First-principles data

Within CHGNet 0.3.0 (machine-learned potential), hexagonal BaSn$_5$ (#191) is found to have a volume of 32.7 Å³ per atom. Within MACE-MPA-0 (machine-learned potential), a two-dimensional crystal of H$_2$MnO$_2$ (both in-plane lattice constants changed by +1%) (remark: without LO-TO splitting) is found to have a highest zone-center phonon frequency of 3720 cm⁻¹. Within PBE, rhombohedral Li$_3$SbTe$_3$S (#160) is found to have a calculated band gap of 0.61 eV. Within r²SCAN+D3(BJ), trigonal BeZnSeTe (#156) ((0001) plane strained biaxially by +1.5%, remaining dimensions unchanged) is found to have a calculated band gap of 1.70 eV. Within PBEsol, monoclinic ordered ZnGe$_{0.5}$Si$_{0.5}$N$_2$ (#7) (+1% uniaxial strain parallel to [001]) is found to have a hole mass (harmonic mean over directions) of 0.718 m_e, an energy relative to the unstrained cell of 0.896 meV/atom and a uniaxial stress, positive in tension of 2.825 GPa. Within r2SCAN, rhombohedral Li$_2$Ni$_3$TaO$_8$ (#166) is found to have a largest spin moment on one atom of 0.990 μB. tetragonal YSiGeNbS$_8$ (#119) was studied in LDA, where its formation energy equals -0.94 eV per atom. Within PET-OMat-S (machine-learned potential), cubic Fe$_4$Co$_3$Ni (#229) is found to have a lowest optical phonon at the zone centre (negative if imaginary) of 10.77 cm⁻¹. Within PBE, orthorhombic ordered Ga$_{0.2}$Al$_{0.8}$P (#44) is found to have a hole mass (harmonic mean over directions) of 0.319 m_e. tetragonal ZrCd$_2$ (#139) (+3% equibiaxial strain in (001)) was studied in PET-OMAD-S (machine-learned potential), where its lowest optical phonon at the zone centre (negative if imaginary) equals 104.1 cm⁻¹. Within r2SCAN, rhombohedral MgPdO$_2$ (#166) is found to have a volume of 10.4 Å³ per atom. Within r2SCAN, a two-dimensional crystal of germanium monoselenide is found to have an electron affinity of 3.25 eV. rhombohedral As$_2$FeGaO$_6$ (#146) was studied in PBEsol, where its volume equals 12.7 Å³ per atom. tetragonal LaOCl (P4/nmm) was studied in HSE06@PBE, where its calculated smallest direct gap equals 6.389 eV. In experiments on MgS (Fm-3m), the volume is 17.61 Å³/atom (diffraction). rock-salt MgS (Fm-3m) was studied in PBE+D3, where its volume equals 17.5 Å³ per atom. Within PBE+U, rhombohedral NiPtF$_6$ (#148) is found to have a largest spin moment on one atom of 1.850 μB. Within PBE, monoclinic ordered Pb$_2$ZnSe$_{0.5}$Te$_{2.5}$ (#6) (-1% uniaxial strain parallel to [100]) is found to have a lattice constant a of 7.702 Å, a lattice constant b of 4.464 Å, a lattice constant c of 12.38 Å, a density of 6.740 g/cm³, a mean distance to the nearest neighbour of 2.846 Å and a shortest distance from Se to its first shell of neighbours of 2.935 Å. Within PET-OMat-S (machine-learned potential), rhombohedral YTaP$_2$Cl$_2$ (#166) (at p = 6 GPa) is found to have a volume of 18.9 Å³ per atom. Within GLLB-SC, rhombohedral sodium niobium oxide (#160) (under +6.75% shear between [1-100] and [11-20]) (remark: doubtful: the cells may differ in a second way, such as a distortion that only some of them made, so their differences needn't come from the stated change) is found to have a hole mass (harmonic mean over directions) of 1.949 m_e. Experimentally, In2O3 (bixbyite, Ia-3) has an optical gap of 3.71 eV. monoclinic indium sesquioxide (#12) was studied in RPBE+D3, where its calculated band gap equals 0.75 eV. Experimentally, Al2O3 (R-3c) at ambient pressure has a static permittivity of 9 (ceramic, 95% density). Within PBEsol, sapphire (aluminium oxide) (at p = 10 GPa) is found to have a static dielectric constant of 9.4. SSeSn3Te (I4mm) was studied in PBEsol, where its volume equals 27.3 Å³ per atom. Within LDA+SOC, cubic ordered AlSb$_{0.25}$As$_{0.75}$ (#215) is found to have a volume of 23.8 Å³ per atom. Within r2SCAN, NiB (P63/mmc) (remark: without LO-TO splitting) is found to have a highest zone-center phonon frequency of 1000 cm⁻¹.